Simulation summary

PBEsol+DMFT at 600 K, paramagnetic predicts that FeSbO$_{2}$F$_{2}$ (C2/c, no. 15) has a largest instantaneous local moment along one axis by DMFT of 4.81 μB, a paramagnet's largest lasting local moment along one axis by DMFT of 4.80 μB and a gap of the paramagnet by DMFT of 4.33 eV.
When AlMn (phase not stated) is measured, the formation enthalpy is -43.4 kJ/mol. r²SCAN gives τ-AlMn (P4/mmm, no. 123) an energy of formation of -0.32 eV per atom.
HSE06 gives K$_{3}$BS$_{3}$ (P2$_{1}$/c, no. 14) a calculated band gap of 3.78 eV.
the RPA on formation and cohesion (on r²SCAN's orbitals) predicts that cubic GaKRb$_{2}$F$_{6}$ has a formation energy by the RPA of -3.03 eV per atom.
the RPA on the spins' coupling (on r²SCAN+U's orbitals) gives MnRbF$_{4}$ (P2$_{1}$/c, no. 14) a lead of parallel spins by the RPA of 0.0 meV per magnetic atom.
r²SCAN gives ZnNi$_{3}$YB (P6/mmm, no. 191) a density of 7.43 g/cm³, an energy above competing phases of -57 meV/atom, a cohesive energy of 4.82 eV/atom and a states at Fermi level of 0.37 per eV per atom.
r²SCAN+rVV10 predicts that AlGaZnO$_{4}$ (Imma, no. 74) has a net moment of 0.00 μB per atom.
PBEsol+DMFT at 600 K, paramagnetic predicts that tetragonal spinel Mn$_{2}$MgO$_{4}$ has a largest instantaneous local moment along one axis by DMFT of 3.97 μB and a paramagnet's largest lasting local moment along one axis by DMFT of 3.89 μB.
HSE06+D3 gives SnCdCu$_{2}$Te$_{3}$S (Cm, no. 8) a calculated band gap of 0.89 eV.
r²SCAN gives Cu$_{2}$AgSbS$_{4}$ (I$\bar{4}$2m, no. 121) a bulk modulus of 69 GPa.
r²SCAN gives SnAg$_{2}$Se$_{2}$S (Cmc2$_{1}$, no. 36) a calculated band gap of 0.26 eV.
r²SCAN predicts that KBa2IO6 (Fm-3m) has an energy of formation of -1.92 eV per atom.
HSE06 predicts that Zn$_{3}$Sr$_{2}$As$_{2}$O$_{2}$ (I4/mmm, no. 139) has a calculated band gap of 1.50 eV.
r²SCAN+DMFT at 600 K gives Ni$_{4}$MgO$_{8}$ (R$\bar{3}$m, no. 166) (double counting: following, bands: r2scan, kelvin: 600) a magnetic ions' share of the states at the poorer edge of that gap of 0.00 %.
r²SCAN gives CuMoTi$_{2}$ (P4/mmm, no. 123) a bulk modulus of 152 GPa.
HSE06 gives AlInO$_{3}$ (R3c, no. 161) a calculated band gap of 4.12 eV.
r²SCAN gives FeTaB (P$\bar{6}$2m, no. 189) a volume of 11.0 Å³ per atom.
r²SCAN+rVV10 predicts that Cu4TiS4 (I-42m) has an energy of formation of -0.72 eV per atom.
Experimentally, ThS (Fm-3m) has a volume of 22.93 Å³/atom (diffraction) and a formation enthalpy of -94.5 kcal/mol, or -2.05 eV/atom (single crystal, 298 K). PBEsol gives ThS (Fm-3m) (compare: mixture) a volume in PBEsol of 22.59 Å³ per atom and a formation energy in PBEsol of -1.956 eV per atom.
r²SCAN+U gives AgF6Mn(010) surface (P-1) a surface energy of 0.19 J/m².
r²SCAN+U gives MnCeBa$_{2}$O$_{5}$ (Pnma, no. 62) a shear modulus of 40 GPa and a Young's modulus of 106 GPa.
r²SCAN+U predicts that stoiberite (V$_{2}$Cu$_{5}$O$_{10}$) has a net moment of 0.00 μB per atom.
r²SCAN predicts that the (211) surface of MgNi4As2 (P42/mnm) (no spin) has a work function of 4.58 eV.
G0W0 with the Bethe-Salpeter equation (from r²SCAN) predicts that Zr$_{2}$K$_{2}$O$_{5}$ (Pnna, no. 52) has a calculated optical gap by G0W0 and the Bethe-Salpeter equation of 5.18 eV, an energy of the lowest direct exciton by G0W0 and the Bethe-Salpeter equation of 5.19 eV and a calculated binding energy of the exciton that the optical gap counts of 1.16 eV.